Simulation summary

HSE06 gives the yttrium cobalt phosphide YCo₂P₂ [I4/mmm, No. 139] (-2.4% (100) biaxial strain, out-of-plane dimension fixed) a net magnetic moment of 0.35 μB per atom.
r2SCAN+rVV10 predicts that CdMg3S3Se [R3m] has a formation energy of -1.41 eV per atom.
PET-OMat-S (machine-learned potential) predicts that the Ca-La-Ir compound CaLa₂Ir [R3m, No. 160] has a volume of 37.4 Å³ per atom.
PET-MAD-S 1.6 (machine-learned potential) predicts that CN₂Ti₆Zr₃ [C2/m, No. 12] (+1.6% equibiaxial strain in (001)) has a volume of 15.6 Å³ per atom.
HSE06 predicts that α-O₅V₂ [Pmmn, No. 59] (remark: doubtful: it relaxed to a cell whose proportions differ from the given one's by over 8%) has a calculated band gap of 3.73 eV. Measurements on it find an optical gap of 2.47 eV (orthorhombic alpha-O5V2, powder, UV-Vis absorption).
r²SCAN gives AsAuO₂Ti₄ [P-6m2, No. 187] a volume of 13.2 Å³ per atom.
RPA@r2SCAN predicts that Pt2CuAl [Fm-3m] has an energy relative to the P4/mmm structure of 30.83 meV/atom.
Stillinger-Weber (force field) gives Hg₃S₃TeZn [R3m, No. 160] a bulk modulus of 66 GPa.